formula & space group & case & theory & remark & result & measured \\
\hline
WC-type MoN & P-6m2 & - & WC & - & near-Fermi-level density of states (DOS, window half-width ≈ 0.2 eV) 0.529 states/eV per atom; average Fermi velocity 6.441 10⁵ m/s & - \\
kesterite copper zinc tin selenide & - & -1% uniaxial strain along [110] & PBEsol & - & average volume per atom 23 Å3/atom & unstrained Cu2ZnSnSe4 (I-42m): volume = 22.93 Å³/atom (diffraction) \\
monoclinic PbGe$_3$Se$_4$ & Pm, No. 6 & -1.5% biaxial strain in the (001) plane & rev-vdW-DF2 & - & average volume per atom 24 Å3/atom & - \\
orthorhombic Al$_4$Ni$_2$CoRu & Pmmm, No. 47 & - & rVV10 & doubtful: it includes the strain energy of another functional's geometry & enthalpy of formation -0.6 eV atom⁻¹ & - \\